Simulation summary

According to HSE06+D3, BiSb3Se4Te2 (No. 8) has a lattice parameter a of 20.24 Å, a b lattice parameter of 4.109 Å, a cell parameter along the c axis of 7.172 Å, a volumetric mass density of 6.425 g cm⁻³, an average nearest-neighbor distance of 2.798 Å and an angle β between the conventional lattice vectors a and c of 96.91 deg.
At the HSE06 hybrid DFT level, TlScO2 (Ima2) shows a lattice parameter a of 6.152 Å, a b lattice parameter of 8.461 Å, a cell parameter along the c axis of 5.628 Å, a volumetric mass density of 6.379 g cm⁻³, an average nearest-neighbor distance of 2.133 Å and a mean interatomic distance between thallium and its 3 nearest neighbouring atoms of 2.626 Å.
At the r2SCAN meta-GGA level, S substituting for O (SO) (6-fold site) in 6H-perovskite Ba3LaRu2O9 (1 in 18) shows a lattice parameter a of 6.049 Å, a cell parameter along the c axis of 14.74 Å, an average distance from the dopant site to its 2 nearest neighbors of 2.390 Å and a change in average atomic volume of 2.505 %.
According to r2SCAN meta-GGA, As substituting for Ge (site 2 of 2) in Ba4Ge2O (P21/m) (25% As) has a lattice parameter a of 7.918 Å, a b lattice parameter of 7.492 Å, a cell parameter along the c axis of 8.463 Å, an average nearest-neighbor distance at the doped site of 2.742 Å and a change in average atomic volume of 0.031 %.
At the r2SCAN meta-GGA level, In substituting for Pb (site 1 of 2) in Pb7SnS8 (I4/mmm) (1 in 14) shows a lattice parameter a of 8.399 Å, a cell parameter along the c axis of 11.90 Å, an average distance from the dopant site to its 6 nearest neighbors of 2.906 Å and a change in average atomic volume of -0.754 %.
According to r2SCAN meta-GGA, the calcium gallium silicide Ca8Ga2Si (No. 12) has a lattice parameter a of 18.53 Å, a b lattice parameter of 5.237 Å, a cell parameter along the c axis of 7.289 Å, a volumetric mass density of 2.432 g cm⁻³, an average nearest-neighbor distance of 3.088 Å and an angle β between the conventional lattice vectors a and c of 109.5 deg.
At the r2SCAN+D3(BJ) level, Pt4S3Se3Te2 (P1) shows a lattice parameter a of 3.737 Å, a b lattice parameter of 6.467 Å and a cell parameter along the c axis of 11.04 Å.
At the r2SCAN meta-GGA level, Ba3SiO5 (P-43m) shows a lattice parameter a of 5.489 Å.
According to r2SCAN meta-GGA, S substituting for P (SP) (site 2 of 2) in In3Al4P2As5 (No. 1) (1 in 4) has a lattice parameter a of 4.112 Å, a b lattice parameter of 9.169 Å, a cell parameter along the c axis of 10.06 Å, an average distance from the dopant site to its 4 nearest neighbors of 2.581 Å and a change in average atomic volume of 0.706 %.
At the r2SCAN meta-GGA level, Al substituting for In (AlIn) in In2Ga4As3Sb3 (No. 157) (1 in 6) shows a lattice parameter a of 7.354 Å, a cell parameter along the c axis of 6.994 Å, an average distance from the dopant site to its 4 nearest neighbors of 2.566 Å and a change in average atomic volume of -1.292 %.
At the DFT (PBEsol) level, Pb substituting for Ga (PbGa) (4-fold site) in Sr-Ni-Ga-Sn compound Sr2Ni4Ga3Sn (No. 21) (1 in 9) shows a lattice parameter a of 6.089 Å, a b lattice parameter of 6.141 Å, a cell parameter along the c axis of 9.788 Å, an average distance from the dopant site to its 4 nearest neighbors of 2.672 Å and a change in average atomic volume of 2.030 %.
At the DFT (PBEsol) level, F substituting for O (FO) (site 4 of 8) in ordered Hf0.5Ti0.5NbO4 (No. 6) (1 in 16) shows a lattice parameter a of 6.491 Å, a b lattice parameter of 4.034 Å, a cell parameter along the c axis of 8.323 Å, an average distance from the dopant site to its 3 nearest neighbors of 2.118 Å and a change in average atomic volume of -0.018 %.
At the r2SCAN meta-GGA level, LaIrAl (P-62m) shows a lattice parameter a of 7.111 Å, a cell parameter along the c axis of 4.299 Å, a volumetric mass density of 9.476 g cm⁻³, an average nearest-neighbor distance of 2.815 Å and a minimum distance between any two atoms of 2.686 Å.
As measured, Ba2Ta15O32 (R-3) has a = 7.773, c = 35.414 Å (diffraction). At the r2SCAN meta-GGA level, the barium tantalum oxide Ba2Ta15O32 (No. 148) shows a lattice parameter a of 7.800 Å, a cell parameter along the c axis of 35.61 Å, a volumetric mass density of 9.294 g cm⁻³, an average nearest-neighbor distance of 2.006 Å and a mean interatomic distance between barium and its 12 nearest neighbouring atoms of 3.031 Å.
At the r2SCAN meta-GGA level, the Ca-Pd-Cu compound Ca2Pd2Cu (No. 71) shows a lattice parameter a of 4.268 Å, a b lattice parameter of 5.610 Å and a cell parameter along the c axis of 8.577 Å.
At the r2SCAN meta-GGA level, the Sr-Ca-Ir-Pd compound Sr2Ca6IrPd (No. 225) shows a lattice parameter a of 11.41 Å.
At the DFT (PBEsol) level, a (010) film of CrIrNi (about 8 Å thick (on the ordered crystal's own axes)) shows a lattice parameter a of 4.447 Å, a b lattice parameter of 4.451 Å, an average nearest-neighbor distance of 2.466 Å and a thickness between the outermost atoms of 6.185 Å.
At the r2SCAN meta-GGA level, Re substituting for Ga (ReGa) in chromium gallium carbide MAX phase (No. 194) (1 in 8) (remark: doubtful) shows a lattice parameter a of 2.910 Å, a cell parameter along the c axis of 12.69 Å and a change in average atomic volume of 6.880 %.
At the r2SCAN+D3(BJ) level, Cl substituting for Se (ClSe) (site 7 of 8) in ordered Hf0.25Zr0.5Ti0.25Se2 (No. 156) (1 in 32) shows a lattice parameter a of 3.712 Å, a cell parameter along the c axis of 24.54 Å, an average distance from the dopant site to its 3 nearest neighbors of 2.666 Å and a change in average atomic volume of -0.605 %.
According to DFT (PBEsol), a (0001) surface slab of Pt-Ag compound Pt3Ag2 (about 12 Å thick) has a lattice parameter a of 2.751 Å, an average nearest-neighbor distance of 2.751 Å and a thickness between the outermost atoms of 9.425 Å.
According to r2SCAN meta-GGA, Ba2P7Br (No. 11) has a lattice parameter a of 6.360 Å, a b lattice parameter of 6.937 Å and a cell parameter along the c axis of 11.98 Å.
According to r2SCAN meta-GGA, KLiHgF6 (P312) has a lattice parameter a of 5.370 Å, a cell parameter along the c axis of 5.792 Å, a volumetric mass density of 4.140 g cm⁻³, an average nearest-neighbor distance of 2.093 Å and a minimum distance between any two atoms of 2.014 Å.
At the r2SCAN meta-GGA level, In substituting for Ge (InGe) (site 5 of 8) in Sn3Ge8Si (No. 25) (1 in 16) shows a lattice parameter a of 4.138 Å, a b lattice parameter of 4.186 Å, a cell parameter along the c axis of 17.95 Å, an average distance from the dopant site to its 4 nearest neighbors of 2.615 Å and a change in average atomic volume of 1.694 %.
At the r2SCAN meta-GGA level, Mo substituting for Ta in TaCr2 (Fd-3m) (12.5% Mo) shows a lattice parameter a of 6.878 Å, an average distance from the dopant site to its 16 nearest neighbors of 2.879 Å and a change in average atomic volume of -0.669 %.
According to DFT (PBEsol), the nickel silicide Ni5Si (No. 65) has a lattice parameter a of 3.497 Å, a b lattice parameter of 10.22 Å, a cell parameter along the c axis of 3.477 Å, a volumetric mass density of 8.594 g cm⁻³, an average nearest-neighbor distance of 2.419 Å and a minimum distance between any two atoms of 2.414 Å.
In experiments on Na3LiWO5 (P-1), b = 6.025, c = 5.638 Å (single crystal, single-crystal X-ray diffraction, on the paper's own axes). According to HSE06 hybrid DFT, the sodium lithium tungsten oxide Na3LiWO5 (No. 2) has a lattice parameter a of 5.632 Å, a b lattice parameter of 5.982 Å, a cell parameter along the c axis of 7.640 Å, a volumetric mass density of 4.895 g cm⁻³, an average nearest-neighbor distance of 2.020 Å and a minimum distance between any two atoms of 1.814 Å.
According to r2SCAN meta-GGA, In2Al4P5As (P3m1) has a lattice parameter a of 3.985 Å and a cell parameter along the c axis of 19.71 Å.
At the DFT (PBEsol) level, CoRu3GeSi3 (No. 146) shows a lattice parameter a of 6.565 Å, a cell parameter along the c axis of 8.183 Å, a volumetric mass density of 8.464 g cm⁻³, an average nearest-neighbor distance of 2.372 Å and a mean interatomic distance between ruthenium and its 13 nearest neighbouring atoms of 2.677 Å.
At the r2SCAN meta-GGA level, Cr substituting for Fe (CrFe) in calcium iron nickel silicide CaFeNiSi2 (No. 119) (1 in 5) shows a lattice parameter a of 3.988 Å, a cell parameter along the c axis of 9.813 Å, an average distance from the dopant site to its 4 nearest neighbors of 2.420 Å and a change in average atomic volume of 4.275 %.
According to HSE06 hybrid DFT, RaBiO2I (No. 15) has a lattice parameter a of 6.207 Å, a b lattice parameter of 14.86 Å and a cell parameter along the c axis of 5.865 Å.
According to r2SCAN meta-GGA, Ni substituting for Si (NiSi) in dizirconium silicide (Zr2Si) (No. 140) (1 in 8) has a lattice parameter a of 6.603 Å, a cell parameter along the c axis of 5.315 Å, an average distance from the dopant site to its 10 nearest neighbors of 2.770 Å and a change in average atomic volume of -0.462 %.
According to r2SCAN meta-GGA, Fe substituting for Ru (FeRu) in calcium ruthenium iridium silicide Ca2RuIr3Si4 (No. 115) (1 in 4) has a lattice parameter a of 4.137 Å, a cell parameter along the c axis of 9.735 Å, an average distance from the dopant site to its 4 nearest neighbors of 2.327 Å and a change in average atomic volume of -0.608 %.